Relaxed structures from a DFT study of interstitial Ag in CeO2 (Fm-3m)

They can include metastable forms and reference structures, such as a clean host or a free molecule. Learned potentials proposed many of the starting structures, and made any amorphous part.

A periodic cell (AgCe20O40, net moment 1 μB), relaxed in HSE06 with forces of up to 0.14 eV/Å left:
61
Lattice="-2.7188 5.4377 8.1565 8.1565 5.4377 2.7188 -8.1565 5.4377 -2.7188" pbc="T T T"
O -6.817 6.798 -1.39
O -4.119 6.796 -1.353
O -4.096 4.07 -1.342
Ce -2.722 2.718 -0.016
Ce -5.441 5.461 0.03
Ce -2.716 8.156 -0.005
O -4.065 4.078 1.346
O -1.354 4.064 1.304
O 1.34 4.076 1.328
O -6.735 6.776 1.332
O 4.038 4.077 1.366
O -4.032 6.803 1.365
O -1.335 6.794 1.365
O 1.365 6.803 1.41
O 4.061 6.803 1.377
O -4.031 9.509 1.364
O -1.334 9.517 1.365
O 1.365 9.509 1.409
Ce 0.004 2.718 2.555
Ce -2.687 5.414 2.72
Ce 2.715 5.412 2.749
Ag -8.161 8.156 2.713
Ce -5.267 8.156 2.728
Ce -0.019 8.156 2.709
Ce -2.687 10.897 2.72
O -1.335 4.143 3.998
O 1.422 4.097 4.05
O 6.803 6.809 4.023
O -4.16 12.185 4.022
O -1.335 12.168 3.999
O -4.034 6.808 4.065
O -1.34 6.823 4.088
O 1.362 6.812 4.1
O 4.092 6.796 4.065
O -6.749 9.537 4.099
O -4.035 9.503 4.066
O -1.34 9.488 4.088
O 1.362 9.499 4.101
O -9.498 9.576 4.159
Ce 0.001 5.596 5.442
Ce -2.739 8.156 5.449
Ce 2.74 8.156 5.419
Ce 0.001 10.715 5.441
Ce -5.468 10.853 5.423
Ce -2.868 13.593 5.428
O 3.997 9.563 6.741
O -4.094 6.803 6.767
O -1.371 6.82 6.781
O 1.322 6.818 6.805
O -4.094 9.509 6.767
O -1.371 9.491 6.781
O 1.322 9.494 6.805
O -4.158 12.192 6.83
O 1.407 12.214 6.82
O -1.342 12.173 6.878
Ce -2.721 10.894 8.124
Ce 2.689 10.896 8.142
Ce 0.003 8.156 8.171
Ce -0.015 13.593 8.318
O 3.999 9.557 9.549
Ce 5.435 10.855 10.843

A periodic cell (AgCe20O40, net moment 1 μB), relaxed in HSE06:
61
Lattice="-2.7188 5.4377 8.1565 8.1565 5.4377 2.7188 -8.1565 5.4377 -2.7188" pbc="T T T"
O -6.795 6.795 -1.365
O -4.091 4.072 -1.308
O -4.097 6.79 -1.327
Ce -2.718 2.718 -0.005
Ce -5.441 5.46 0.042
Ce -2.719 8.155 -0.003
O -1.346 4.072 1.302
O 1.345 4.076 1.302
O -6.749 6.763 1.348
O -1.339 6.789 1.319
O -1.332 9.515 1.343
O -4.063 4.078 1.381
O 4.053 4.079 1.37
O -4.034 6.808 1.38
O 1.358 6.796 1.356
O 4.057 6.807 1.398
O -4.025 9.509 1.369
O 1.377 9.513 1.407
Ce 0.012 2.719 2.552
Ce -2.688 5.416 2.721
Ce 2.713 5.418 2.748
Ag -8.155 8.178 2.715
Ce -5.275 8.158 2.725
Ce -0.009 8.153 2.702
Ce -2.673 10.896 2.719
O -1.439 4.051 3.993
O 1.439 4.057 3.999
O 6.821 6.808 4.03
O -1.394 6.854 4.015
O 1.422 6.859 4.035
O -1.363 12.195 4.027
O -4.074 6.797 4.075
O 4.119 6.789 4.093
O -9.604 9.488 4.149
O -4.027 9.512 4.059
O -1.335 9.505 4.071
O 1.364 9.511 4.1
O -4.076 12.232 4.072
O -6.727 9.495 4.16
Ce 0 5.581 5.434
Ce -2.733 8.153 5.445
Ce 2.732 8.152 5.423
Ce 0 10.732 5.433
Ce -5.468 10.855 5.427
Ce -2.879 13.596 5.422
O -4.112 6.789 6.773
O -1.414 6.853 6.832
O -4.09 9.515 6.766
O -1.364 9.504 6.767
O 1.331 9.51 6.799
O 4.024 9.514 6.809
O -4.121 12.245 6.772
O -1.404 12.194 6.799
O 1.37 12.2 6.838
O 1.402 6.861 6.852
Ce -2.714 10.895 8.108
Ce 2.675 10.896 8.147
Ce 0.012 8.154 8.169
Ce -0.009 13.595 8.313
O 4.022 9.509 9.5
Ce 5.442 10.853 10.842

A periodic cell (AgCe20O40, charge -1), relaxed in HSE06 with forces of up to 0.12 eV/Å left:
61
Lattice="-2.7188 5.4377 8.1565 8.1565 5.4377 2.7188 -8.1565 5.4377 -2.7188" pbc="T T T"
O -6.802 6.8 -1.404
O -4.103 6.801 -1.355
O -4.086 4.07 -1.314
Ce -2.719 2.718 -0.003
Ce -5.444 5.459 0.032
Ce -2.719 8.156 -0.003
O -1.351 4.07 1.309
O 1.354 4.073 1.314
O -6.741 6.754 1.312
O -1.335 6.801 1.349
O -1.334 9.51 1.349
O -4.071 4.073 1.381
O 4.054 4.072 1.364
O -4.03 6.803 1.365
O 1.364 6.801 1.399
O 4.07 6.803 1.404
O -4.03 9.508 1.365
O 1.365 9.511 1.399
Ce 0.008 2.718 2.571
Ce -2.683 5.415 2.723
Ag -8.157 8.156 2.716
Ce -5.294 8.155 2.724
Ce -0.008 8.156 2.706
Ce -2.684 10.896 2.722
Ce 2.712 5.415 2.751
O -1.404 4.119 4.02
O 1.415 4.117 4.031
O 6.805 6.803 4.027
O -1.403 12.193 4.02
O -4.035 6.8 4.07
O -1.338 6.822 4.073
O 1.362 6.82 4.097
O 4.086 6.802 4.1
O -4.037 9.511 4.07
O -1.338 9.49 4.072
O 1.362 9.489 4.097
O -9.572 9.556 4.12
O -6.754 9.558 4.13
O -4.12 12.238 4.08
Ce 0.001 5.575 5.435
Ce -2.729 8.155 5.443
Ce 2.729 8.156 5.427
Ce 0 10.737 5.434
Ce -5.472 10.852 5.428
Ce -2.864 13.594 5.427
O -4.086 6.801 6.77
O -1.362 6.821 6.773
O 1.338 6.822 6.798
O -4.085 9.51 6.769
O -1.362 9.49 6.772
O 1.338 9.491 6.797
O 4.035 9.511 6.8
O -4.126 12.242 6.786
O -1.414 12.193 6.839
O 1.405 12.194 6.849
Ce -2.712 10.895 8.119
Ce 2.684 10.897 8.147
Ce 0.008 8.156 8.164
Ce -0.007 13.593 8.298
O 4.03 9.508 9.504
Ce 5.444 10.853 10.838

A periodic cell (AgCe20O40, charge -1), relaxed in HSE06:
61
Lattice="-2.7188 5.4377 8.1565 8.1565 5.4377 2.7188 -8.1565 5.4377 -2.7188" pbc="T T T"
O -6.754 6.756 -1.452
O -4.027 4.124 -1.267
O -4.085 6.807 -1.347
Ce -2.719 2.718 -0.003
Ce -5.445 5.456 0.025
Ce -2.719 8.156 -0.003
O -1.411 4.124 1.261
O 1.403 4.118 1.266
O -1.352 6.807 1.341
O -1.352 9.504 1.341
O -4.097 4.076 1.407
O 4.071 4.066 1.372
O -6.717 6.736 1.366
O -4.033 6.806 1.362
O 1.316 6.756 1.447
O -4.033 9.506 1.362
O 1.317 9.555 1.447
O 4.13 6.749 1.452
Ce 0.008 2.718 2.558
Ce -2.688 5.416 2.711
Ce 2.711 5.418 2.744
Ag -8.156 8.156 2.716
Ce -5.278 8.156 2.719
Ce -0.013 8.156 2.693
Ce -2.688 10.896 2.711
O 6.746 6.749 3.98
O -1.422 4.145 4.062
O 1.439 4.138 4.085
O -4.034 6.799 4.058
O -1.34 6.82 4.061
O 1.351 6.825 4.115
O 4.059 6.798 4.126
O -4.035 9.512 4.059
O -1.34 9.491 4.061
O 1.351 9.486 4.115
O -9.596 9.575 4.066
O -6.734 9.583 4.087
O -4.122 12.236 4.092
O -1.422 12.166 4.063
Ce 0 5.596 5.435
Ce -2.725 8.156 5.438
Ce 2.725 8.156 5.431
Ce 0 10.715 5.435
Ce -5.469 10.854 5.44
Ce -2.878 13.593 5.431
O -4.059 6.798 6.743
O -4.059 9.514 6.743
O -1.351 6.825 6.755
O 1.34 6.82 6.809
O -1.351 9.486 6.755
O 1.341 9.491 6.808
O 4.035 9.512 6.811
O -4.124 12.243 6.789
O -1.439 12.173 6.785
O 1.422 12.167 6.807
Ce -2.711 5.418 8.126
Ce -2.711 10.893 8.126
Ce 0.013 8.156 8.176
Ce 2.688 10.895 8.159
Ce -0.008 13.593 8.312
O 4.033 9.506 9.508

A periodic cell (AgCe20O40, charge +3), relaxed in HSE06:
61
Lattice="-2.7188 5.4377 8.1565 8.1565 5.4377 2.7188 -8.1565 5.4377 -2.7188" pbc="T T T"
O -6.8 6.804 -1.41
Ce -2.719 2.718 -0.003
Ce -5.417 5.425 0.021
Ce -0.022 5.439 0.008
Ce -2.718 8.155 -0.003
O -4.063 4.037 1.337
O -1.315 4.056 1.291
O -6.643 6.604 1.348
O -1.329 6.771 1.339
O 1.345 6.785 1.328
O -1.394 9.495 1.346
O 1.373 4.089 1.385
O 4.047 4.103 1.374
O -3.996 6.781 1.366
O 4.034 6.817 1.422
O -4.12 9.49 1.374
O 1.362 9.508 1.405
Ce 0.018 2.697 2.498
Ce -2.692 5.423 2.712
Ce 2.741 5.435 2.706
Ce -5.25 8.017 2.736
Ag -8.156 8.156 2.716
Ce -0.032 8.152 2.688
Ce -2.767 10.829 2.675
O -7.024 9.276 3.962
O -1.489 4.246 4.058
O 1.358 6.678 4.052
O 4.071 6.747 4.082
O -3.996 6.8 4.087
O 6.763 6.771 4.115
O -1.338 6.933 4.079
O 1.353 9.37 4.099
O -4.15 9.514 4.082
O -1.389 9.628 4.062
O -9.67 9.706 4.084
O -4.006 12.235 4.069
O 1.159 3.823 4.177
O -1.132 12.474 4.189
Ce -0.111 5.644 5.434
Ce 2.741 8.09 5.408
Ce 0.111 10.668 5.435
Ce -2.906 13.732 5.415
Ce -2.74 8.221 5.461
Ce -5.39 10.921 5.475
O -1.158 12.488 6.693
O 1.389 6.684 6.807
O -4.093 6.838 6.814
O -1.353 6.94 6.77
O 1.339 9.38 6.791
O -6.762 9.54 6.754
O 3.996 9.511 6.782
O -4.071 9.565 6.787
O -1.358 9.633 6.818
O 1.49 12.066 6.812
O -6.763 12.253 6.805
O -4.036 12.259 6.777
Ce -2.74 5.448 8.13
Ce 0.033 8.159 8.181
Ce 2.692 10.888 8.158
Ce -0.018 13.615 8.373
O 3.996 9.531 9.504

A periodic cell (AgCe20O40, charge +3, net moment 2 μB), relaxed in DD-RSH-CAM:
61
Lattice="-2.7188 5.4377 8.1565 8.1565 5.4377 2.7188 -8.1565 5.4377 -2.7188" pbc="T T T"
O -4.074 4.092 -1.34
O -6.776 6.799 -1.327
Ce -0.012 0.016 0.001
Ce -2.703 2.721 -0.003
Ce -5.393 5.428 -0.006
Ce -2.702 8.159 -0.003
O -1.299 4.08 1.265
O -4.08 6.796 1.329
O -1.349 6.802 1.343
O 1.357 6.792 1.347
O 1.371 9.52 1.32
O -4.039 4.069 1.358
O 1.395 4.088 1.366
O 4.101 4.078 1.37
O 4.051 6.8 1.449
O -4.064 9.517 1.382
O -1.354 9.528 1.365
O -6.831 6.841 1.494
Ce 0.001 2.758 2.527
Ce -2.681 5.434 2.706
Ce 2.751 5.434 2.728
Ag -8.14 8.159 2.716
Ce -0.007 8.178 2.685
Ce -2.709 10.875 2.705
Ce -5.227 8.107 2.766
O -9.448 9.476 3.938
O -1.44 4.202 3.963
O -6.812 9.356 4.049
O 1.255 4.032 4.126
O -3.981 6.807 4.063
O 1.401 6.797 4.052
O 4.112 6.778 4.1
O 6.826 6.788 4.053
O -1.296 6.903 4.093
O -4.053 9.525 4.08
O 1.399 9.515 4.052
O -1.334 9.584 4.083
O -4.071 12.23 4.07
O -1.313 12.399 4.101
Ce -0.022 5.642 5.396
Ce 2.754 8.136 5.404
Ce -5.414 10.881 5.447
Ce -2.897 13.648 5.384
Ce -2.722 8.183 5.465
Ce 0.056 10.677 5.473
O -1.221 12.287 6.744
O 1.367 6.735 6.786
O -4.085 6.812 6.793
O -1.367 6.802 6.817
O 1.329 9.415 6.776
O -4.079 9.54 6.77
O -1.368 9.521 6.817
O 4.014 9.511 6.806
O -6.77 12.228 6.785
O -4.059 12.239 6.769
O 1.472 12.116 6.907
Ce -2.718 10.884 8.142
Ce 0.04 8.14 8.184
Ce 2.714 10.885 8.163
Ce 0.033 13.559 8.344
O 4.114 9.522 9.54

A periodic cell (AgCe20O40, charge +2, net moment 1 μB), relaxed in DD-RSH-CAM:
61
Lattice="-2.7188 5.4377 8.1565 8.1565 5.4377 2.7188 -8.1565 5.4377 -2.7188" pbc="T T T"
O -6.815 6.801 -1.402
O -4.094 6.792 -1.346
Ce -2.719 2.718 -0.003
Ce -5.438 5.457 0.025
Ce -2.719 8.156 -0.003
O -1.343 4.064 1.321
O 1.361 4.083 1.294
O -6.703 6.762 1.34
O -1.333 6.791 1.335
O -1.343 9.52 1.34
O -4.071 4.07 1.352
O 4.052 4.083 1.378
O -4.02 6.795 1.361
O 1.359 6.79 1.419
O 4.062 6.809 1.392
O -4.028 9.507 1.392
O 1.378 9.511 1.396
Ce 0.035 2.748 2.524
Ce -2.678 5.416 2.715
Ce 2.708 5.409 2.746
Ce -5.256 8.104 2.705
Ag -8.156 8.156 2.716
Ce -0.025 8.172 2.696
Ce -2.722 10.873 2.689
O 1.378 4.067 4.002
O -6.917 9.38 3.974
O -1.382 4.177 4.05
O -4.043 6.798 4.068
O 1.348 6.806 4.105
O 4.073 6.774 4.085
O 6.78 6.798 4.099
O -1.355 6.878 4.063
O -9.61 9.549 4.092
O -4.116 9.518 4.083
O 1.354 9.482 4.103
O -1.382 9.577 4.055
O -4.04 12.231 4.067
O -1.239 12.369 4.177
Ce -0.039 5.624 5.406
Ce 2.749 8.133 5.414
Ce -2.9 13.645 5.446
Ce -2.749 8.179 5.456
Ce 0.039 10.687 5.464
Ce -5.434 10.877 5.462
O 1.382 6.734 6.814
O -4.085 6.804 6.798
O -1.354 6.829 6.766
O 1.355 9.433 6.807
O -6.78 9.513 6.77
O -4.072 9.537 6.784
O -1.348 9.505 6.765
O 4.043 9.513 6.801
O 1.382 12.134 6.819
O -4.128 12.242 6.759
O -1.378 12.244 6.868
Ce -2.708 10.903 8.123
Ce 0.025 8.139 8.173
Ce 2.679 10.895 8.154
Ce -0.035 13.563 8.345
O 4.02 9.517 9.509
Ce 5.438 10.855 10.845

A periodic cell (AgCe20O40, charge +1), relaxed in DD-RSH-CAM:
61
Lattice="-2.7188 5.4377 8.1565 8.1565 5.4377 2.7188 -8.1565 5.4377 -2.7188" pbc="T T T"
O -6.809 6.801 -1.399
O -4.098 6.79 -1.355
O -4.084 4.064 -1.324
Ce -2.717 2.717 -0.001
Ce -5.444 5.466 0.033
Ce -2.719 8.154 -0.004
O -1.351 4.066 1.318
O 1.347 4.074 1.318
O -6.757 6.767 1.324
O -1.341 6.791 1.35
O -1.34 9.521 1.349
O -4.07 4.083 1.375
O 4.058 4.083 1.365
O -4.041 6.809 1.365
O 1.373 6.8 1.396
O 4.071 6.808 1.394
O -4.038 9.503 1.364
O 1.373 9.512 1.394
Ce 0.002 2.718 2.544
Ce -2.683 5.407 2.723
Ag -8.157 8.156 2.716
Ce -5.267 8.156 2.719
Ce -0.014 8.156 2.697
Ce -2.683 10.906 2.723
Ce 2.712 5.406 2.752
O -1.391 4.106 4.034
O 1.401 4.104 4.042
O 6.805 6.808 4.038
O -1.392 12.205 4.035
O -4.041 6.8 4.061
O -1.34 6.817 4.074
O 1.36 6.816 4.095
O 4.084 6.791 4.095
O -9.558 9.543 4.109
O -6.765 9.545 4.115
O -4.042 9.511 4.063
O -1.341 9.495 4.073
O 1.36 9.494 4.094
O -4.116 12.238 4.088
Ce 0 5.599 5.435
Ce -2.738 8.156 5.449
Ce 2.738 8.157 5.42
Ce 0 10.711 5.434
Ce -5.475 10.845 5.427
Ce -2.89 13.593 5.433
O -4.086 6.791 6.774
O -1.359 6.816 6.774
O 1.34 6.818 6.794
O -4.086 9.522 6.775
O -1.362 9.494 6.775
O 1.341 9.497 6.795
O 4.042 9.511 6.808
O -4.116 12.246 6.786
O -1.397 12.204 6.827
O 1.393 12.207 6.835
Ce -2.711 10.906 8.118
Ce 2.684 10.903 8.147
Ce -2.712 16.283 8.117
Ce 0.016 8.157 8.171
Ce -0.004 13.594 8.326
O 4.04 9.503 9.506

A periodic cell (AgCe20O40, net moment 1 μB), relaxed in DD-RSH-CAM:
61
Lattice="-2.7188 5.4377 8.1565 8.1565 5.4377 2.7188 -8.1565 5.4377 -2.7188" pbc="T T T"
O -6.822 6.798 -1.392
O -4.123 6.794 -1.354
O -4.092 4.068 -1.341
Ce -2.724 2.718 -0.016
Ce -5.444 5.468 0.034
Ce -2.717 8.156 -0.007
O -4.071 4.08 1.347
O -1.36 4.061 1.302
O 1.335 4.076 1.326
O -6.731 6.774 1.329
O 4.033 4.079 1.365
O -4.032 6.806 1.362
O -1.331 6.795 1.375
O 1.371 6.804 1.412
O 4.064 6.806 1.378
O -4.031 9.506 1.362
O -1.331 9.516 1.375
O 1.371 9.508 1.412
Ce -0.001 2.718 2.548
Ce -2.686 5.416 2.72
Ag -8.167 8.156 2.714
Ce -5.272 8.156 2.721
Ce -0.015 8.155 2.712
Ce -2.686 10.896 2.72
Ce 2.713 5.406 2.753
O 1.426 4.097 4.047
O -1.324 4.152 3.985
O 6.796 6.812 4.02
O -4.165 12.172 4.022
O -1.325 12.159 3.986
O -4.031 6.812 4.06
O -1.339 6.824 4.09
O 1.363 6.812 4.104
O 4.085 6.794 4.066
O -6.74 9.539 4.098
O -4.032 9.499 4.061
O -1.339 9.487 4.09
O 1.363 9.498 4.104
O -9.49 9.591 4.157
Ce -0.002 5.597 5.443
Ce -2.737 8.156 5.448
Ce 2.74 8.156 5.42
Ce -0.002 10.714 5.443
Ce -5.47 10.849 5.422
Ce -2.874 13.593 5.43
O 3.991 9.577 6.741
O -4.092 6.805 6.764
O -1.372 6.823 6.781
O 1.318 6.821 6.804
O -4.091 9.507 6.764
O -1.372 9.488 6.781
O 1.318 9.493 6.804
O -4.164 12.183 6.848
O 1.416 12.213 6.819
O -1.333 12.157 6.875
Ce -2.721 10.899 8.121
Ce 2.687 10.9 8.141
Ce 0.005 8.156 8.174
Ce -0.01 13.593 8.32
O 3.992 9.567 9.566
Ce 5.436 10.85 10.84

A periodic cell (AgCe20O40, net moment 1 μB), relaxed in DD-RSH-CAM:
61
Lattice="-2.7188 5.4377 8.1565 8.1565 5.4377 2.7188 -8.1565 5.4377 -2.7188" pbc="T T T"
O -6.797 6.796 -1.363
O -4.088 4.07 -1.31
O -4.097 6.787 -1.328
Ce -2.718 2.717 -0.004
Ce -5.445 5.462 0.046
Ce -2.718 8.155 -0.004
O -1.348 4.07 1.303
O 1.34 4.076 1.297
O -6.749 6.758 1.348
O -1.339 6.787 1.319
O -1.329 9.516 1.345
O -4.065 4.08 1.382
O 4.05 4.079 1.367
O -4.035 6.811 1.377
O 1.36 6.796 1.355
O 4.056 6.811 1.397
O -4.021 9.508 1.365
O 1.381 9.514 1.414
Ce 0.009 2.721 2.55
Ce -2.689 5.414 2.723
Ce 2.712 5.413 2.746
Ag -8.156 8.183 2.715
Ce -5.271 8.159 2.723
Ce -0.01 8.152 2.702
Ce -2.666 10.9 2.722
O -1.446 4.045 3.989
O 1.452 4.045 3.994
O 6.821 6.812 4.032
O -1.41 6.862 4.01
O 1.431 6.861 4.028
O -1.364 12.195 4.028
O -4.079 6.796 4.074
O 4.117 6.787 4.093
O -4.017 9.516 4.054
O -1.328 9.506 4.071
O 1.364 9.507 4.104
O -4.076 12.233 4.073
O -9.608 9.484 4.156
O -6.709 9.484 4.16
Ce 0.001 5.588 5.434
Ce -2.733 8.154 5.445
Ce 2.734 8.154 5.422
Ce 0.001 10.733 5.434
Ce -5.467 10.851 5.426
Ce -2.884 13.596 5.426
O -4.116 6.786 6.774
O -1.429 6.862 6.839
O -4.089 9.517 6.766
O -1.363 9.507 6.764
O 1.329 9.507 6.797
O 4.018 9.515 6.814
O -4.12 12.248 6.773
O -1.406 12.196 6.8
O 1.365 12.196 6.84
O 1.411 6.862 6.859
Ce -2.711 10.899 8.103
Ce 2.669 10.899 8.145
Ce 0.012 8.153 8.166
Ce -0.008 13.596 8.318
O 4.024 9.507 9.502
Ce 5.444 10.851 10.842

A periodic cell (AgCe20O40, charge -1), relaxed in DD-RSH-CAM:
61
Lattice="-2.7188 5.4377 8.1565 8.1565 5.4377 2.7188 -8.1565 5.4377 -2.7188" pbc="T T T"
O -6.813 6.801 -1.413
O -4.101 6.794 -1.358
O -4.078 4.063 -1.315
Ce -2.719 2.718 -0.003
Ce -5.439 5.454 0.024
Ce -2.719 8.156 -0.003
O -1.359 4.063 1.31
O 1.343 4.073 1.304
O -6.716 6.721 1.275
O -4.073 4.079 1.379
O 4.056 4.078 1.363
O -4.032 6.811 1.357
O -1.337 6.795 1.351
O 1.376 6.802 1.409
O 4.078 6.81 1.403
O -4.031 9.501 1.357
O -1.336 9.516 1.352
O 1.376 9.51 1.408
Ce 0 2.718 2.589
Ce -2.691 5.42 2.718
Ce 2.716 5.419 2.743
Ag -8.157 8.156 2.716
Ce -5.311 8.155 2.716
Ce -0.005 8.156 2.708
Ce -2.692 10.892 2.719
O 1.442 4.149 3.994
O -1.441 4.152 3.994
O 6.798 6.81 4.028
O -1.44 12.161 3.993
O -4.026 6.801 4.059
O -1.335 6.826 4.073
O 1.362 6.824 4.1
O 4.084 6.796 4.098
O -4.027 9.51 4.06
O -1.335 9.487 4.073
O 1.361 9.485 4.099
O -4.129 12.239 4.091
O -9.597 9.589 4.157
O -6.717 9.59 4.157
Ce 0 5.565 5.435
Ce -2.727 8.156 5.44
Ce 2.727 8.156 5.43
Ce 0 10.747 5.434
Ce -5.465 10.857 5.432
Ce -2.846 13.594 5.435
O -4.083 6.795 6.772
O -1.361 6.825 6.77
O 1.335 6.826 6.796
O -4.083 9.517 6.772
O -1.362 9.486 6.77
O 1.335 9.487 6.796
O 4.026 9.509 6.811
O -4.125 12.248 6.794
O -1.44 12.161 6.876
O 1.442 12.161 6.875
Ce -2.716 10.892 8.126
Ce 0.005 8.156 8.161
Ce 2.692 10.892 8.151
Ce 0.001 13.593 8.28
O 4.032 9.501 9.513
Ce 5.44 10.857 10.845

A periodic cell (AgCe20O40, charge -1), relaxed in DD-RSH-CAM with forces of up to 0.18 eV/Å left:
61
Lattice="-2.7188 5.4377 8.1565 8.1565 5.4377 2.7188 -8.1565 5.4377 -2.7188" pbc="T T T"
O -6.742 6.754 -1.459
O -4.026 4.13 -1.264
O -4.076 6.806 -1.349
Ce -2.72 2.718 -0.003
Ce -5.451 5.458 0.029
Ce -2.716 8.156 -0.004
O -1.417 4.126 1.258
O 1.415 4.12 1.259
O -1.357 6.806 1.344
O -1.357 9.505 1.344
O -4.097 4.077 1.411
O 4.08 4.066 1.37
O -6.72 6.733 1.368
O -4.034 6.809 1.362
O -4.033 9.504 1.362
O 1.308 6.748 1.454
O 4.13 6.742 1.455
O 1.309 9.564 1.453
Ce 0 2.718 2.562
Ce -2.682 5.407 2.715
Ce 2.706 5.416 2.748
Ag -8.156 8.156 2.716
Ce -5.274 8.156 2.717
Ce -0.012 8.156 2.696
Ce -2.682 10.905 2.715
O 6.74 6.747 3.977
O -4.025 6.8 4.048
O -4.026 9.51 4.049
O -1.444 4.139 4.075
O 1.438 4.139 4.086
O -1.337 6.82 4.061
O 1.352 6.827 4.119
O 4.059 6.798 4.13
O -1.337 9.492 4.06
O 1.352 9.483 4.119
O -9.585 9.585 4.065
O -6.72 9.584 4.074
O -4.134 12.239 4.101
O -1.445 12.173 4.076
Ce 0 5.599 5.437
Ce -2.724 8.155 5.44
Ce 2.721 8.156 5.427
Ce 0 10.712 5.436
Ce -5.475 10.844 5.436
Ce -2.882 13.593 5.43
O -4.061 6.798 6.741
O -1.354 6.829 6.75
O -4.061 9.514 6.74
O -1.354 9.482 6.75
O 1.335 6.822 6.809
O 1.335 9.492 6.808
O 4.022 9.509 6.821
O -4.118 12.245 6.789
O -1.428 12.163 6.784
O 1.437 12.167 6.795
Ce -2.704 5.415 8.122
Ce -2.705 10.896 8.121
Ce 0.013 8.155 8.174
Ce 2.681 10.905 8.155
Ce -0.001 13.593 8.308
O 4.039 9.504 9.508

A periodic cell (AgCe20O40, charge +3), relaxed in DD-RSH-CAM:
61
Lattice="-2.7188 5.4377 8.1565 8.1565 5.4377 2.7188 -8.1565 5.4377 -2.7188" pbc="T T T"
O -6.821 6.804 -1.415
O -4.059 6.818 -1.346
Ce -2.717 2.718 -0.002
Ce -5.412 5.435 0.024
Ce -0.026 5.421 0.02
Ce -2.719 8.156 -0.003
O -4.061 4.055 1.337
O -1.306 4.054 1.298
O -6.643 6.597 1.34
O -1.342 6.767 1.346
O 1.335 6.788 1.33
O -1.378 9.492 1.341
O 1.384 4.087 1.384
O 4.061 4.106 1.367
O -4.004 6.802 1.367
O 4.025 6.82 1.415
O -4.112 9.508 1.375
O 1.384 9.508 1.409
Ce 0.021 2.687 2.495
Ce -2.693 5.428 2.716
Ce 2.745 5.451 2.693
Ce -5.251 8.013 2.739
Ce -0.034 8.15 2.689
Ag -8.157 8.155 2.716
Ce -2.776 10.826 2.666
O -7.033 9.267 3.96
O -1.505 4.256 4.077
O 1.357 6.669 4.055
O -3.985 6.801 4.084
O 4.061 6.766 4.073
O 6.744 6.775 4.122
O -1.331 6.934 4.079
O 1.35 9.362 4.104
O -4.16 9.512 4.086
O -1.396 9.629 4.058
O -9.671 9.713 4.092
O -3.996 12.235 4.064
O 1.149 3.808 4.176
O -1.123 12.483 4.191
Ce -0.115 5.647 5.44
Ce 2.736 8.087 5.409
Ce 0.115 10.665 5.428
Ce -2.906 13.736 5.411
Ce -2.735 8.225 5.462
Ce -5.38 10.924 5.484
O -6.744 9.535 6.749
O -1.149 12.501 6.694
O 1.396 6.684 6.811
O -4.096 6.82 6.812
O -1.349 6.947 6.765
O 1.331 9.379 6.79
O -4.062 9.546 6.795
O 3.985 9.51 6.785
O -1.355 9.641 6.815
O 1.506 12.056 6.793
O -4.044 12.242 6.776
Ce 0.034 8.162 8.181
Ce 2.694 10.883 8.154
Ce -0.021 13.625 8.373
O 4.005 9.51 9.503
Ce 5.411 10.879 10.847

A periodic cell (AgCe20O40, charge +2, atomic moments summing to 0.9 μB), relaxed in r2SCAN:
61
Lattice="-2.7188 5.4377 8.1565 8.1565 5.4377 2.7188 -8.1565 5.4377 -2.7188" pbc="T T T"
O -6.789 6.79 -1.398
O -4.097 4.078 -1.312
O -4.095 6.8 -1.341
Ce -2.719 2.718 0.003
Ce -5.441 5.463 0.028
Ce -2.719 8.156 0.003
O 1.364 4.077 1.331
O -6.784 6.804 1.319
O -1.343 9.511 1.347
O -4.066 4.1 1.38
O -1.356 4.075 1.379
O 4.077 4.09 1.37
O -4.041 6.806 1.385
O -1.358 6.784 1.355
O 1.355 6.796 1.394
O -4.029 9.529 1.366
O 1.352 9.521 1.404
Ce 0.035 2.692 2.549
Ce -2.71 5.43 2.712
Ce 2.72 5.43 2.74
Ce -0.023 8.143 2.706
Ag -8.157 8.156 2.721
Ce -5.271 8.197 2.711
Ce -2.691 10.89 2.718
O 6.816 6.795 4.036
O 1.427 4.105 4.072
O -1.378 6.749 4.074
O -4.106 6.789 4.08
O 1.362 6.827 4.096
O 4.09 6.811 4.074
O -1.362 9.45 4.073
O -9.528 9.507 4.124
O -4.049 9.518 4.085
O 1.358 9.502 4.091
O -6.783 9.587 4.108
O -4.108 12.232 4.078
O -1.374 12.162 4.054
O -1.259 3.967 4.166
Ce 2.746 8.173 5.423
Ce -0.032 10.704 5.416
Ce -5.466 10.858 5.445
Ce 0.031 5.607 5.465
Ce -2.746 8.139 5.459
Ce -2.885 13.552 5.452
O 1.258 12.345 6.714
O -4.09 6.774 6.783
O -1.358 6.81 6.79
O 1.362 6.862 6.809
O -4.09 9.5 6.807
O -1.362 9.484 6.785
O 4.105 9.522 6.801
O 1.377 9.563 6.808
O -4.128 12.22 6.796
O -1.428 12.206 6.809
Ce -2.72 10.881 8.141
Ce -2.715 16.286 8.134
Ce 0.023 8.169 8.175
Ce 2.71 10.881 8.169
Ce -0.035 13.619 8.331
O 4.041 9.505 9.497
O 1.356 12.236 9.502
